Simulation summary

r²SCAN run on RuSi31 (space group I-43m, cubic) finished: formation enthalpy = 0.03 eV/atom
r²SCAN run on Zn16OS15 (space group I-43m) finished: elastic shear modulus = 36 GPa, tensile modulus = 95 GPa
r²SCAN run on Ga27SbAs26 (space group F-43m, cubic) finished: volume = 23.0 Å³ per atom
evGW0 from r²SCAN run on CdZn3Se4 (space group P-43m) finished: smallest direct gap from eigenvalue self-consistent GW0 = 2.52 eV [measured: CdZn3Se4 (alloy, F-43m): band gap = 2.46 eV (film, 15 K, photoluminescence)]
r²SCAN+rVV10 run on Heusler Cu2ZrAl (space group Fm-3m), (311) surface finished: WF = 4.05 eV
the study of a defect in DD-RSH-CAM (on r²SCAN's structures) run on monoclinic gallium sesquioxide, nickel atom occupying a gallium lattice site (Ni_{Ga}) finished: EC − ED (DD-RSH-CAM) = 5.02 eV, defect acceptor ionization energy EA − EV from DD-RSH-CAM = 1.72 eV, deepest defect level from the nearest band edge (DD-RSH-CAM) = 1.72 eV
HSE run on Na7Lu8PtS16 (space group P1, triclinic) finished: ρ = 5.36 g/cm3, decomposition energy (negative if stable) = 62 meV atom⁻¹
LDA run on Sc2Au (space group Pnma) finished: formation enthalpy = -0.70 eV/atom
r²SCAN+rVV10 run on La3TlO (space group Pm-3m, cubic), (111) facet finished: surface formation energy = 1.17 J/m2
r²SCAN run on Ca15PdS16 (space group I4/mmm, tetragonal), spin-unpolarized finished: volume = 22.8 Å³ per atom
r²SCAN+rVV10 run on Ti3PbC (space group Pm-3m, cubic), spin-unpolarized finished: volume = 15.3 Å³ per atom
r²SCAN run on Sc2Au3 (space group I4/mmm, tetragonal) finished: volume = 18.8 Å³ per atom
r²SCAN+rVV10 run on BaAlGeH (space group P3m1, trigonal), (11-20) facet finished: ionisation energy = 3.75 eV
r²SCAN run on Lu2Ir2Al (space group Immm, orthorhombic) finished: volume = 19.1 Å³ per atom
r²SCAN run on CsCl-type ScAu finished: elastic shear modulus = 42 GPa, tensile modulus = 112 GPa
r²SCAN run on ScZrAu2 (space group Pm, monoclinic) finished: elastic shear modulus = 32 GPa, tensile modulus = 89 GPa
r²SCAN+rVV10 run on AlB2-type HfB2 (space group P6/mmm), (10-11) surface finished: WF = 4.35 eV [measured: HfB2 (P6/mmm): work function = 3.54 eV (extrapolated to 0 K from linear high-temperature dependence)]
r²SCAN+rVV10 run on BaGaSiH (space group P3m1, trigonal), (11-20) facet finished: surface formation energy = 0.89 J/m2
r²SCAN+rVV10 run on D022-ScAl3 (space group I4/mmm), (001) surface finished: surface formation energy = 1.46 J/m2
HSE run on Ca15CuS16 (space group I4/mmm) finished: calculated electronic band gap = 1.52 eV
r²SCAN+rVV10 run on Sr2AgO2Br (space group R-3m, rhombohedral), (0001) facet (remark: may be polar) finished: surface formation energy = 1.62 J/m2
r²SCAN run on Tl3PO4 (trithallium phosphate) (space group P6_3, hexagonal) finished: net magnetic moment μ = 0.00 Bohr magnetons per atom
the study of a defect in HSE06 (on r²SCAN+rVV10's structures) run on beta-V2O5 (space group P21/m), interstitial F finished: depth of the defect donor level from the conduction band edge (HSE06 hybrid functional) = 1.12 eV, defect acceptor charge transition level (CTL) relative to EV from the HSE06 hybrid functional = 2.28 eV, deepest defect level from the nearest band edge (HSE06) = 1.17 eV
r²SCAN+rVV10 run on Pa3Al (space group I4/mmm), (110) surface finished: surface formation energy = 2.02 J/m2